First-principles data

When rock-salt AgF (Fm-3m) is calculated with B3LYP, the calculated Eg is 1.9 eV. When it is measured, the band gap is 2.8 eV (rocksalt, indirect). When orthorhombic BaNaO9P3 (P2_12_12_1) (r2SCAN-optimized structure) is calculated with G₀W₀@HSE06, the calculated Eg is 9.7 eV. We ran HSE06+D3 on RbBa2P5O15 (Pc) and found that its calculated Eg is 7.3 eV. When PtSe2 (P-3m1) is calculated with B3LYP (remark: it relaxed far from the starting structure), the calculated Eg is 2.2 eV. As measured, PtSe2 (1T, P-3m1) has a band gap of 0.62 eV (film, bilayer, scanning tunneling spectroscopy). When monoclinic BBr3O7Pb7 (C2/c) (r2SCAN-optimized structure) is calculated with CAM-B3LYP, the calculated Eg is 5.6 eV. We ran rev-vdW-DF2 on blue vitriol (CuSO4·5H2O) and found that its calculated Eg is 0.9 eV. When tetragonal As2CuO4 (P4_2/mbc) is calculated with MS2, the calculated Eg is 1.9 eV. We ran HSE06 on rutile (O2Ti) (r2SCAN-optimized structure) and found that its calculated Eg is 3.4 eV. In experiments on it, the band gap is 3.05 eV (rutile, 298 K). When spessartine garnet Al2Mn3O12Si3 is calculated with HSE06+D3 (remark: D3 may have made this false), the calculated Eg is 5.5 eV. We ran r²SCANh on chalcopyrite AlCuS2 (I-42d) and found that its calculated Eg is 3.0 eV. Experiment gives it a band gap of 3.49 eV (chalcopyrite, 300 K, direct, electroreflectance). When orthorhombic FeSi2 is calculated with r²SCANh, the calculated Eg is 1.6 eV. In experiments on it, the band gap is 0.86 eV (β, quasidirect). We ran HSE06 on Tl6SI4 (P4/mnc) (on the r2SCAN+rVV10 structure) and found that its calculated Eg is 2.0 eV. Measurements on it find a band gap of 2.1 eV. We ran DD-RSH-CAM with spin-orbit coupling on gamma-CuI (F-43m) (based on the r²SCAN-rVV10 crystal structure) and found that its calculated Eg is 3.6 eV. In the lab, it shows a band gap of 3.12 eV (zincblende, 4 K, exciton absorption series). When orthorhombic LuPrSe3 (Cmcm) (based on the r²SCAN-rVV10 crystal structure) is calculated with HSE06 (remark: 4f levels left out), the calculated Eg is 1.0 eV. When LuPrSe3 (Cmcm) is measured, the optical gap is 1.56 eV (at an unstated temperature, by diffuse reflectance). We ran HSE06 on argyrodite-type Ag7AsS6 (r2SCAN-optimized structure) and found that its calculated Eg is 1.5 eV. We ran LC-ωPBE on trigonal P2Pd3S8 (P-3m1) (based on the r²SCAN-rVV10 crystal structure) and found that its calculated Eg is 7.6 eV. In experiments on P2Pd3S8 (P-3m1), the optical gap is 2.2 eV (approximate value). When monoclinic NiPS3 (C2/m) is calculated with revPBE+D3 (remark: D3 may have made this false), the calculated Eg is 0.6 eV. In the lab, NiPS3 (C2/m) shows a band gap of 1.6 eV. When rhombohedral Ba3O8V2 (R-3m) is calculated with HSE06, the calculated Eg is 5.5 eV. Measurements on it find an optical gap of 4.0 eV (rhombohedral, fundamental absorption boundary, optical absorption). When monoclinic EuKS4Si (P2_1) is calculated with r²SCANh, the calculated Eg is 0.7 eV. When EuKS4Si (P21) is measured, the band gap is 1.72 eV. When hexagonal Mo3Ni2O8 (P6_3mc) (after r2SCAN+U structural relaxation) is calculated with LC-ωPBE, the calculated Eg is 8.1 eV. As measured, it has a band gap of 1.7 eV (polar hexagonal A2Mo3O8 (kamiokite type), single crystal, optical transmittance). We ran vdW-DF2 on defect chalcopyrite In2Te4Zn and found that its calculated Eg is 0.5 eV. When it is measured, the band gap is 1.4 eV (indirect, photoconductivity). We ran r²SCAN with spin-orbit coupling on monoclinic BiO12Pb3V3 (Cc) (r2SCAN-optimized structure) and found that its calculated Eg is 2.6 eV. When trigonal Ba3Bi2O9Te (P-3c1) (r2SCAN-optimized structure) is calculated with HSE06, the calculated Eg is 3.1 eV. When monoclinic AuITe (P2_1/c) is calculated with r²SCAN+rVV10, the calculated Eg is 1.1 eV. Measurements on it find an optical gap of 0.9 eV (approximate value, spectral reflectance).